Calculated properties

| Formula | Space group | Method | Average volume per atom [Å³ per atom] | lab value |
|---|---|---|---|---|
| CsHgCl3 | I4/mcm | r²SCAN+rVV10 | 30.1 | CsHgCl3 (P21/c): volume = 31.11 Å³/atom (diffraction) |
| Li2GeTeO6 | R3 | DFT-PBE | 9.8 | - |
| Sn<sub>7</sub>Ni<sub>3</sub>Cs<sub>2</sub> | P6/mmm, hexagonal | DFT-r2SCAN | 31.0 | - |
| Mg<sub>6</sub>Sr<sub>4</sub>Li<sub>2</sub>N<sub>7</sub> | P-3m1, trigonal | r²SCAN+rVV10 | 15.5 | - |
| AlCs<sub>3</sub>ICl<sub>5</sub> | F-43m, cubic | DFT-PBE | 40.0 | - |
| Cu<sub>3</sub>LaBa<sub>2</sub>O<sub>6</sub> | P4/mmm, tetragonal | DFT-r2SCAN | 15.2 | - |
| CrMoF6 | P21/c | r²SCAN+U | 12.8 | - |
| MgTeO<sub>4</sub> | P2/c, monoclinic | DFT-r2SCAN | 11.0 | - |
| Tl2SnS3 | Pnma | DFT-r2SCAN | 27.2 | Tl2SnS3 (C2/m): volume = 27.15 Å³/atom (diffraction) |
| K2Zr(PO4)2 | P-3m1 | r²SCAN+rVV10 | 16.7 | - |
| PtHgSe<sub>3</sub> | C2/m, monoclinic | r²SCAN+rVV10 | 23.3 | - |
| FeNaO<sub>2</sub> | I-42d, tetragonal | r²SCAN+U+rVV10 | 13.2 | FeNaO2 (Pna21): volume = 13.60 Å³/atom (diffraction) |
| Lu2NiHfO6 | P21/c | r²SCAN+U | 11.7 | - |
| Zn<sub>2</sub>CuNa<sub>3</sub>As<sub>3</sub> | P-62m, hexagonal | r²SCAN+rVV10 | 21.2 | - |
| Li<sub>5</sub>SiN<sub>3</sub> | C222<sub>1</sub>, orthorhombic | DFT-PBE | 8.8 | - |
| Be<sub>2</sub>LiK<sub>3</sub>F<sub>8</sub> | P-3m1, trigonal | DFT-r2SCAN | 12.8 | - |